Calculated properties

Zr2Al3Ni (space group R-3m) | r2SCAN+rVV10 | average volume per atom 16.4 Å³ per atom
WSe2 (space group P-6m2), pressure: 8 GPa | r2SCAN+D3(BJ) | average volume per atom 19.8 Å³ per atom [experimental value: WSe2 (P63/mmc) at ambient pressure: volume 20.15 Å³/atom (diffraction)]
MoTa2O8 (space group Cmm2) | PBEsol | average volume per atom 13.8 Å³ per atom
Cu3Ag3Sn2Sb2 (space group Pm) | PET-OMat-S (machine-learned potential) | average volume per atom 20.0 Å³ per atom